DFT results

r2SCAN+U+V (U and V by linear response) gives BiCr3Se6 (space group C2/m) (element: Cr) a largest atomic magnetic moment from r²SCAN+U+V of 3.35 Bohr magnetons.
r2SCAN, of the electrons alone, at long wavelengths predicts that SrBrO2(ClO2) (space group Cm) has a refractive index of 1.828 and a double refraction of 0.440.
r²SCAN predicts that ErNb4C5 (erbium niobium carbide) (space group C2/m, monoclinic) has a density of 8.38 g cm⁻³, a ΔE vs. competing phases of 11 meV atom⁻¹ and a density of states at the Fermi level of 0.34 per eV per atom.
r2SCAN with spin-orbit coupling gives ZnTe (space group P6422) a valley splitting at the valence band maximum (r2SCAN) of 0.000 meV.
r²SCAN gives K3Ta3O6(BO3)2 (space group P-62m, hexagonal) a formation energy per atom of -2.87 eV/atom.
PBEsol predicts that Cd(IO3)2 (space group P21, monoclinic) (remark: without LO-TO splitting) has an ω_max(Γ) of 775 cm⁻¹. In the lab, Cd(IO3)2 (P212121) shows a highest zone-centre phonon of 813 cm⁻¹ (powder, 35 K, infrared absorbance).
r2SCAN+rVV10 gives LiTlSb2 (lithium thallium antimonide) (space group P4/mmm, tetragonal) a volume of 25.2 Å3/atom.
r²SCAN gives intermetallic CaHgSn (space group P63mc, hexagonal) a density of 7.56 g cm⁻³, a ΔE vs. competing phases of -43 meV atom⁻¹, an E_coh per atom of 2.54 eV/atom and a density of states at the Fermi level of 0.12 per eV per atom.